La2ScSn2 [Immm, #71] / DFT (PBEsol) / θ_D from elastic constants: 258.9 K
CaAu2Sn7 [I4/mmm], +2.25% uniaxial strain along [001] / r2SCAN+SOC / density of electronic states g(E) within roughly 0.2 eV on either side of the Fermi level: 0.401 states/eV per atom
N [C2221], at 2 GPa / HSE06+D3 / strong-absorption onset (α = 10 μm⁻¹): 9.940 eV / reflectance R at λ = 589 nm: 3.108 % / index of refraction n for 589 nm light: 1.428 / extinction coefficient at 589 nm: 0.000 / index of refraction n for 193 nm light: 1.522 / extinction coefficient at 193 nm: 0.000; vs measured: N2 (solid) at ambient pressure: refractive index 1.22 (at 488 nm, 60 K)
In2AlBP4 [Amm2, #38] / HSE06 hybrid DFT (remark: doubtful: it includes the strain energy of another functional's geometry) / formation energy per atom: -0.20 eV/atom
Sc5HfMn4 [P4/mmm] / AM05 / calculated band gap: 0.00 eV
ZnGeO3 [R32] / DFT (PBEsol) / bulk modulus B_0: 199 GPa
In3GaS4 [Cm, #8], biaxially strained by -2% in the (100) plane / HSE06+D3(BJ) / calculated direct band gap: 2.169 eV
MnPtSeS3 [Cm, #8] / rev-vdW-DF2 / maximum atom-resolved spin moment: 2.752 Bohr magnetons
tin(II) sulfide (SnS) [P-6m2, #187] / DFT (PBEsol) / elastic stiffness coefficient c13: 49.36 GPa / elastic stiffness coefficient c33: 158.3 GPa / elastic stiffness coefficient c44: 21.35 GPa / Voigt-Reuss-Hill Poisson ratio ν_VRH: 0.367 / longitudinal sound velocity v_l (polycrystalline): 3.684 km s⁻¹ / v_t (polycrystal): 1.689 km s⁻¹; vs measured: SnS (Pnma): Poisson's ratio 0.251 (polycrystal, 97% dense, ultrasonic longitudinal and transverse speeds), longitudinal speed of sound 3.715 km/s (ultrasonic pulse echo), transverse speed of sound 1701 m/s (ultrasonic pulse echo)
Zr2AgAuCd4 [Amm2, #38] / r2SCAN meta-GGA / ρ: 9.598 g/cc / average nearest-neighbor distance: 2.897 Å / lattice constant a: 4.584 Å / b-axis length: 7.000 Å / lattice parameter c: 10.10 Å / average distance from the Cd site to its 11 nearest neighbors: 3.029 Å
Cu2AlGaO4 [R-3m, #166] / DFT (PBEsol) / lowest zone-center optical phonon frequency (negative if imaginary): 62.11 cm^-1 / average high-frequency dielectric constant: 5.885 / n_∞ (orientational average): 2.426 / signed birefringence (n_ε − n_ω): -0.333
TiMoFe [Imma, #74] / SevenNet-0 (machine-learned potential) / formation energy per atom: -0.20 eV/atom
GaCu2Ag [P4/mmm, #123] / r2SCAN meta-GGA / lowest zone-center optical phonon frequency (negative if imaginary): -45.71 cm^-1
C2CdN2Se2 [P21/c] / DFT-LDA / directional harmonic mean hole mass ⟨1/m_h*⟩⁻¹: 1.258 m_e
P2O2Se [I4/mmm, #139] / vdW-DF-cx / V/N: 12.8 A^3/atom
Ca8Bi3SbO2 [Amm2, #38] / MACE-MPA-0 (machine-learned potential) (remark: without LO-TO splitting) / highest phonon wavenumber at q = 0 (without LO–TO splitting): 324 cm^-1
Nb6Cr2Sn [Imm2], +3% biaxial strain in the (001) plane, other dimensions held / r2SCAN meta-GGA / calculated band gap: 0.00 eV
MgPb3Se2Te2 [R3m, #160], biaxially strained by -3% in the (10-10) plane / GFN1-xTB (tight binding) / elastic strain energy: 13.11 meV per atom / direction-averaged in-plane stress σ_ip (positive for tension): -2.603 GPa
In7PAs6 [R3m, #160] / r2SCAN meta-GGA / formation energy per atom: -0.38 eV/atom
BaCdPt [P4/nmm] / BLYP (remark: doubtful) / density of electronic states g(E) within roughly 0.2 eV on either side of the Fermi level: 0.303 states/eV per atom
Rb2CaMgSb2 [P-4m2], on the lattice of Rb2CaMgBi2 / LDA (VWN) / average electron effective mass: 0.13 m_e
HfZr2S5Te [P1, #1], biaxially strained by -2% in the (001) plane / rev-vdW-DF2 / calculated direct band gap: 0.860 eV
TiWNiAl5 [P2, #3], +3% strain applied along the [010] axis / DFT (PBEsol) / density of electronic states g(E) within roughly 0.2 eV on either side of the Fermi level: 0.636 states/eV per atom / elastic strain energy: 10.57 meV per atom / uniaxial stress (+ tensile, − compressive): 7.612 GPa
inverse perovskite Sc3InN, at 4.5 GPa / HSE06 hybrid DFT / calculated band gap: 0.00 eV
LaMnTiSi2 [I-4m2, #119] / DFT (PBEsol) / total magnetic moment per atom: 0.28 μ_B/atom
CoNi5Al [I4mm, #107] / PET-OMat-S (machine-learned potential) (remark: without LO-TO splitting) / highest phonon wavenumber at q = 0 (without LO–TO splitting): 343 cm^-1
Hf6CoSe2 [P-62m, #189], +2.4% strain applied along the [1-100] axis / HSE06 hybrid DFT / V/N: 18.8 A^3/atom
Rb2NiBrCl2I [Amm2, #38] / HSE06 hybrid DFT (remark: doubtful) / directional harmonic mean hole mass ⟨1/m_h*⟩⁻¹: 1.837 m_e
Nb2MoO8 [Cmm2, #35] / SCAN / formation energy per atom: -2.52 eV/atom
Hf5Ga3 [P63/mcm], +1.6% biaxial strain in the (0001) plane / optB88-vdW / density of electronic states g(E) within roughly 0.4 eV on either side of the Fermi level: 0.802 states/eV per atom
LiAg6Al [P4/mmm] / SevenNet-l3i5 (machine-learned potential) / elastic stiffness coefficient c44: 27.36 GPa / Voigt-Reuss-Hill Poisson ratio ν_VRH: 0.379 / longitudinal sound velocity v_l (polycrystalline): 3.681 km s⁻¹ / v_t (polycrystal): 1.627 km s⁻¹ / θ_D from elastic constants: 211.8 K
In6AlAs6P [R3m], -3% biaxial strain in the (0001) plane / HSE06 hybrid DFT / calculated band gap: 0.78 eV